Computed values

Al1 In2 N3 (P-3m1) by MACE-MPA-0 (machine-learned potential) => elastic constant C44 104.8 GPa, Poisson's ratio (Hill average) 0.279, longitudinal speed of sound in a polycrystal 6.786 km/s, transverse speed of sound in a polycrystal 3.757 km/s, elastic Debye temperature 552.8 K
Cu1 Ga2 Zr1 (P4/nmm) by PET-MAD-S 1.6 (machine-learned potential) => elastic constant C44 49.27 GPa
Au1 Co1 Li2 Mg4 (R-3m) by MACE-MPA-0 (machine-learned potential) => elastic constant C44 24.53 GPa
Ba2 Ca1 O9 Sn3 (P-3m1) by rigid-ion Morse (force field) => elastic constant C44 87.62 GPa, Poisson's ratio (Hill average) 0.256, longitudinal speed of sound in a polycrystal 6.463 km/s, transverse speed of sound in a polycrystal 3.701 km/s, elastic Debye temperature 511.8 K
Ni1 O3 Zn2 (P-3m1) by PBE => elastic constant C44 58.69 GPa, highest zone-centre vibration of the computed cell 489.7 cm⁻¹, largest spin moment on one atom 1.532 μB, Poisson's ratio (Hill average) 0.338, longitudinal speed of sound in a polycrystal 6.214 km/s, transverse speed of sound in a polycrystal 3.071 km/s
wurtzite ZnS (P63mc) by SevenNet-0 (machine-learned potential) => elastic constant C44 26.81 GPa; vs lab value: C44 28.6 GPa
ordered Ba0.5Sr0.5F2 (P4/mmm) by PET-MAD-S 1.6 (machine-learned potential) => elastic constant C44 32.20 GPa, Poisson's ratio (Hill average) 0.289, longitudinal speed of sound in a polycrystal 4.840 km/s, transverse speed of sound in a polycrystal 2.636 km/s, elastic Debye temperature 334.3 K
Sr2NbSnO6 (P4/mmm) by MACE-MPA-0 (machine-learned potential) => elastic constant C44 54.68 GPa
As1 Bi1 Cr2 O6 (R3) by PET-OMat-S (machine-learned potential) => elastic constant C44 64.78 GPa
Cu (Fm-3m) by PBEsol => elastic constant C44 91.67 GPa, Poisson's ratio (Hill average) 0.341, longitudinal speed of sound in a polycrystal 5.110 km/s, transverse speed of sound in a polycrystal 2.511 km/s, elastic Debye temperature 373.4 K; vs lab value: C44 75.3 GPa (fcc, single crystal, 298 K), Poisson's ratio 0.35 (annealed), longitudinal speed of sound 4660 m/s (ultrasonic), transverse speed of sound 2.31 km/s (298 K, isotropic medium value), Debye temperature 342 K (fcc, 0 K, calorimetric)
Ga3 P2 Sb1 (P3m1) by SevenNet-0 (machine-learned potential) => elastic constant C44 18.56 GPa, Poisson's ratio (Hill average) 0.331, Vickers hardness (empirical estimate) 3.359 GPa, longitudinal speed of sound in a polycrystal 4.340 km/s, transverse speed of sound in a polycrystal 2.183 km/s, elastic Debye temperature 255.2 K
NiIn2 (Fm-3m) by PBEsol => elastic constant C44 37.01 GPa, Poisson's ratio (Hill average) 0.311, longitudinal speed of sound in a polycrystal 4.200 km/s, transverse speed of sound in a polycrystal 2.198 km/s, elastic Debye temperature 273.4 K
Al1 As1 Ga1 Sb1 (R3m) by PET-OMat-S (machine-learned potential) => elastic constant C44 28.62 GPa
NiCu2Hg (P4/mmm) by PET-OMat-S (machine-learned potential) => elastic constant C44 57.22 GPa, Poisson's ratio (Hill average) 0.350, longitudinal speed of sound in a polycrystal 4.067 km/s, transverse speed of sound in a polycrystal 1.952 km/s, elastic Debye temperature 272.5 K
Al1 In4 P3 Sb2 (R3m) by PET-OMat-S (machine-learned potential) => elastic constant C44 21.93 GPa, Poisson's ratio (Hill average) 0.290, Vickers hardness (empirical estimate) 3.581 GPa, longitudinal speed of sound in a polycrystal 4.127 km/s, transverse speed of sound in a polycrystal 2.243 km/s, elastic Debye temperature 242.6 K
Ga3Al3P5As (P3m1) by MACE-MPA-0 (machine-learned potential) => elastic constant C44 35.76 GPa